Task: estimate the LDA result for an ultrathin sheet of BN [Fmm2, orthorhombic] (4 layers).
Answer: ionisation energy 5.98 eV

Q: What does r²SCAN give for PdSe2 [Pa-3, cubic]?
A: The V/N is 20.2 Å3/atom.
In the lab, PdSe2 (Pbca) shows a volume of 21.20 Å³/atom (diffraction).